Within r2SCAN meta-GGA, MgScTi (P4/nmm) is found to have a DOS near E$_{F}$ (about ±0.2 eV) of 1.127 states/eV per atom, a direction-averaged ω$_{p}$ of 3.139 eV, an intraband plasma energy for polarisation parallel to the basal plane of 3.572 eV, a Drude plasma frequency for light polarized along c of 2.013 eV, a mean ρ$_{0}$ × λ over crystal directions of 15.93 10⁻¹⁶ Ω m² and an in-plane ρλ product of 12.56 10⁻¹⁶ Ω m². Within r2SCAN meta-GGA, ordered PbGe$_{0.75}$Sn$_{0.25}$ (Cm) is found to have a mean bond length between the Pb site and its 4 nearest neighbours of 3.148 Å. SnPb$_{3}$F$_{4}$Br$_{4}$ (Cm) was studied in rVV10, where its mean interatomic distance between tin and its 3 nearest neighbouring atoms equals 2.300 Å and its mean interatomic distance between lead and its 3 nearest neighbouring atoms equals 2.462 Å. Cd$_{2}$YPO$_{6}$ (R$\bar{3}$) was studied in vdW-DF-cx, where its m$_{e}$* equals 0.33 m0. HgCu$_{2}$S$_{2}$Te (P3m1) was studied in PET-MAD-S 1.6 (machine-learned potential), where its E$_{form}$ equals -0.15 eV atom⁻¹. Within AM05, BePbSb$_{2}$ (I$\bar{4}$2d) (-1% (100) biaxial strain) is found to have a cell volume per atom of 28.7 Å3/atom. Within PET-OMAD-S (machine-learned potential), In6AsP2Sb3 (C2/m) is found to have a lowest q = 0 optical phonon frequency ν$_{opt}$ (minus sign if imaginary) of 38.95 cm^-1. Within PBEsol+DMFT, LaIrRh (Imma) is found to have a largest local d moment surviving at long times in the paramagnet of 0.026 μB, a max. instantaneous d moment of 1.247 μB and a quasiparticle mass renormalisation of 1.052. Zr$_{2}$PdSb$_{3}$ (P$\bar{4}$m2) was studied in optB88-vdW, where its E$_{form}$ equals -0.60 eV atom⁻¹. Within HLE16, AgCuCdSiSe$_{4}$ (I$\bar{4}$) is found to have a computed direct band gap of 1.434 eV. Within HSEsol, MoAl (Pm-3m) is found to have a DOS near E$_{F}$ (about ±0.2 eV) of 1.061 states/eV per atom and an average band velocity magnitude at E$_{F}$ of 5.536 10⁵ m/s. Within r2SCAN meta-GGA, HfZrNbN$_{3}$ (P6$_{3}$mc) is found to have a DOS near E$_{F}$ (about ±0.4 eV) of 0.217 states/eV per atom. Within r2SCAN-L, TaH (Cccm) is found to have a computed energy gap of 0.00 eV. ordered Zr$_{0.75}$Hf$_{0.25}$Al$_{2}$ (P3m1) was studied in MACE-MPA-0 (machine-learned potential) (remark: without LO-TO splitting), where its highest phonon wavenumber at q = 0 (without LO–TO splitting) equals 424 cm^-1. Within r2SCAN+D3(BJ), TiSnTaSe$_{6}$ (P3m1) (+2% (10$\bar{1}$0) biaxial strain) (remark: without LO-TO splitting) is found to have a highest phonon wavenumber at q = 0 (without LO–TO splitting) of 294 cm^-1. Within GGA-PBEsol, ordered Mo$_{1.5}$W$_{0.5}$N (Pmm2) is found to have a cell volume per atom of 11.8 Å3/atom. copper metasilicate (CuSiO$_{3}$) (Pmma) (+0.5% (001) biaxial strain) was studied in r2SCAN-L (remark: not the ground state), where its maximum atom-resolved spin moment equals 0.668 μB. Within r2SCAN+D3(BJ), Ga2TeSe (P-6m2) is found to have a lowest q = 0 optical phonon frequency ν$_{opt}$ (minus sign if imaginary) of 18.17 cm^-1. GeSi$_{10}$C (P3m1) (-1% (0001) biaxial strain) was studied in LAK, where its cell volume per atom equals 18.7 Å3/atom. Within GGA-PBEsol, YScPd$_{2}$Ga$_{2}$ (P$\bar{3}$m1) is found to have a lowest q = 0 optical phonon frequency ν$_{opt}$ (minus sign if imaginary) of 91.42 cm^-1. LaAlSe$_{2}$ (P2$_{1}$) was studied in GGA-PBEsol, where its cell volume per atom equals 23.8 Å3/atom. Within HSE06 hybrid DFT, RuNiIr (I4mm) is found to have a DOS near E$_{F}$ (about ±0.2 eV) of 0.735 states/eV per atom and an average band velocity magnitude at E$_{F}$ of 5.733 10⁵ m/s. TaSi2 (Cmcm) was studied in r2SCAN+D3(BJ), where its cell volume per atom equals 14.7 Å3/atom. In the lab, TaSi2 (P6422) shows a volume of 14.47 Å³/atom (diffraction). Ba$_{2}$LaNbO$_{6}$ (I4/m) was studied in MACE-MPA-0+D3(BJ) (machine-learned potential), where its cell volume per atom equals 16.4 Å3/atom. Experiment gives Ba2LaNbO6 (C2/m) a volume of 16.10 Å³/atom (diffraction). Within AM05, Sr$_{2}$ZnO$_{2}$Br$_{2}$ (C2/m) (+1% biaxial strain parallel to (100), zero out-of-plane strain) is found to have a computed direct band gap of 3.687 eV. NbW$_{3}$Se$_{7}$Te (P3m1) was studied in vdW-DF-cx, where its E$_{form}$ equals -0.57 eV atom⁻¹. Within HSE06 hybrid DFT, ZrMo$_{2}$Si$_{6}$ (C222) (remark: doubtful: the average over energy may be far from the value at the Fermi level itself, and can even change the other way) is found to have a DOS near E$_{F}$ (about ±0.2 eV) of 0.138 states/eV per atom. zinc-blende beryllium sulfide (+1.5% (001) biaxial strain) was studied in PET-OMat-S (machine-learned potential), where its cell volume per atom equals 14.8 Å3/atom. BaInSb (P3m1) was studied in DFT-LDA, where its cell volume per atom equals 33.6 Å3/atom. Within PET-OMat-S (machine-learned potential), ordered Ga$_{0.8}$Al$_{0.2}$P (Imm2) is found to have an E$_{form}$ of -0.46 eV atom⁻¹. Within SevenNet-l3i5 (machine-learned potential), ordered Ta$_{0.25}$Nb$_{1.75}$Mo (I4/mmm) is found to have a S-wave velocity of the polycrystalline material of 1.468 km/s and a θ$_{D}$^el of 192.0 K. galena (lead sulfide) was studied in r2SCAN meta-GGA (remark: without LO-TO splitting), where its highest phonon wavenumber at q = 0 (without LO–TO splitting) equals 41 cm^-1. In experiments on it, the highest zone-centre phonon is 65 cm⁻¹ (at 300 K).